Within PBEsol, Ge1 Pt2 [P6_3/mmc] (with the lattice vectors of Co2Ge) is found to have a density of states within about 0.2 eV of the Fermi energy of 0.409 states/eV per atom.

Within r2SCAN+rVV10, Cr1 N2 Zr1 [P-6m2] is found to have a mean atomic volume of 10.7 Å3/atom.

Within r2SCAN+D3(BJ), C2 Mn1 O6 [P2_1/c] ((001) biaxial strain, ε = +2.4%) is found to have a length of lattice vector a of 4.820 angstrom, a lattice parameter c of 7.576 angstrom, a ρ of 2.358 g/cc, an average nearest-neighbor distance of 1.351 angstrom, a minimum distance from O to its nearest neighbors of 1.267 angstrom and a longest center-to-vertex distance in the O coordination polyhedron of 1.299 angstrom.

Within MS2, SnCdS2 [P4/mmm] (+3% uniaxial strain along [100], other dimensions held) is found to have a calculated VBM–CBM gap of 0.00 eV.

Within LDA, Fe [Im-3m] ((001) biaxial strain, ε = -1.6%) is found to have a calculated VBM–CBM gap of 0.00 eV. Measurements on unstrained Fe (Im-3m) find a band gap of 0 eV (a metal, no gap).

Within PBE, ordered Sn0.5Ge1.5Pb [I-4m2] ((001) biaxial strain, ε = -0.75%) is found to have a length of lattice vector a of 4.463 angstrom, a lattice parameter c of 19.31 angstrom, a ρ of 6.484 g/cc, an average nearest-neighbor distance of 2.740 angstrom, a minimum distance from Pb to its nearest neighbors of 2.770 angstrom and a longest center-to-vertex distance in the Pb coordination polyhedron of 2.774 angstrom.

Within PBE+D4, ordered Ga0.5Al0.5P [P-4m2] ((001) biaxial strain, ε = +1.5%) is found to have a strain energy Es of 4.095 meV/atom and an average in-plane normal stress (+ tensile, − compressive) of 1.895 GPa.

BaZn2Sn2 [P4/nmm] (+2% biaxial strain in the (001) plane, other dimensions held) was studied in PBEsol, where its average nearest-neighbor distance equals 2.913 angstrom, its minimum distance from Zn to its nearest neighbors equals 2.679 angstrom and its longest center-to-vertex distance in the Zn coordination polyhedron equals 2.829 angstrom.

Within PBE, O7 Sc1 Si2 Y1 [C2] ((001) biaxial strain, ε = +1.5%) is found to have a me* of 2.18 m_0.

Within MACE-MPA-0 (machine-learned potential), Hf3 In1 Zr4 [Pmm2] is found to have a softest optical mode frequency at q = 0 (negative if unstable) of 46.67 cm^-1.

PtMn [P4/mmm] (+1% biaxial strain in the (110) plane) was studied in PBEsol (remark: not the ground state), where its magnetization M equals 2.12 μ_B/atom.

ordered WS1.5Te0.5 [Pmn2_1] was studied in rev-vdW-DF2, where its ρ equals 8.148 g/cc, its average nearest-neighbor distance equals 2.466 angstrom, its length of lattice vector a equals 3.255 angstrom, its b equals 13.24 angstrom, its lattice parameter c equals 5.594 angstrom and its mean distance between the tungsten site and the 6 closest atoms equals 2.499 angstrom.

Cu2 In2 S3 Se1 [C2] was studied in PBE, where its mean atomic volume equals 22.9 Å3/atom.

wurtzite ZnO [P6_3mc] was studied in PET-MAD-S 1.6 (machine-learned potential), where its softest optical mode frequency at q = 0 (negative if unstable) equals 92.97 cm^-1.

Hf1 Nb3 S8 [Cmmm] was studied in MACE-MPA-0 (machine-learned potential) (remark: without LO-TO splitting), where its highest-frequency Γ mode without LO–TO splitting equals 368 cm^-1.

Pd1 V3 Zn8 [P4/mmm] was studied in PBEsol (remark: not the ground state; doubtful), where its magnetization M equals 0.06 μ_B/atom.

Within HSE06+D3(BJ), rhombohedral Al4C3 [R-3m] is found to have a calculated VBM–CBM gap of 2.19 eV. In the lab, Al4C3 (R-3m) shows a band gap of 2.3 eV (single crystal, optical absorption).

Within PBE+D3(BJ), ordered GaTe0.5Se0.5 [P3m1] (P3m1-ordered, unlike-pair fraction 10%) is found to have a length of lattice vector a of 3.937 angstrom, a lattice parameter c of 16.13 angstrom, a ρ of 5.308 g/cc and an average nearest-neighbor distance of 2.512 angstrom.

Within MACE-MPA-0 (machine-learned potential), Sr2PtO2S2 [I4/mmm] (remark: without LO-TO splitting) is found to have a highest-frequency Γ mode without LO–TO splitting of 329 cm^-1.

Within PBEsol, CsCl-type CsF is found to have a B0 of 32 GPa. When CsF (Fm-3m) is measured, the bulk modulus is 25 GPa (295 K, average of room-temperature measurements in Landolt-Börnstein).

Ag3 Li4 Na1 S4 [P-43m] ((001) biaxial strain, ε = +2%) was studied in HSEsol, where its calculated VBM–CBM gap equals 1.92 eV.

Within PBE, W2Mo [P-3m1] (+1.5% biaxial strain in the (0001) plane) is found to have a mean atomic volume of 16.2 Å3/atom.

Cd4 S1 Se1 Te2 [R3m] (+4.5% (0001) biaxial strain, out-of-plane dimension fixed) was studied in PET-OMat-S+D3(BJ) (machine-learned potential), where its strain energy Es equals 35.56 meV/atom and its average in-plane normal stress (+ tensile, − compressive) equals 3.734 GPa.

Within LDA, PbSnCSe [P3m1] is found to have a softest optical mode frequency at q = 0 (negative if unstable) of 17.11 cm^-1.

An isolated sheet of ordered SnS0.5Se0.5 was studied in rSCAN, where its VBM depth below vacuum equals 4.43 eV.

Within LDA, Ru2SnSi [P-6m2] is found to have a density of states within about 0.4 eV of the Fermi energy of 1.120 states/eV per atom.

S1 Se1 Zr1 [P3m1] was studied in LDA, where its heat of formation equals -1.52 eV/atom.

Within r2SCAN, O6 Pb2 Ti1 Zr1 [Imm2] (remark: doubtful: the cell's symmetry or starting geometry may have kept it from a lower structure) is found to have a me* of 0.90 m_0.

LuGaO3 [Cm] was studied in SevenNet-0 (machine-learned potential), where its B0 equals 48 GPa.

Within rVV10, Ge2Y2Te5 [P-3m1] (-0.75% biaxial strain in the (0001) plane) is found to have a calculated minimum direct energy gap of 0.982 eV.

Within SevenNet-l3i5 (machine-learned potential), tausonite (SrTiO3) (uniaxial [111] strain of +1%) is found to have a mean atomic volume of 12.3 Å3/atom. In experiments on unstrained SrTiO3 (Pm-3m), the volume is 11.85 Å³/atom (diffraction).

Within PBEsol, F6 Na1 P1 [Fm-3m] is found to have a one-third of the trace of the high-frequency dielectric tensor of 1.672, a directionally averaged long-wavelength refractive index of 1.293 and a birefringence (ne − no) of 0.000.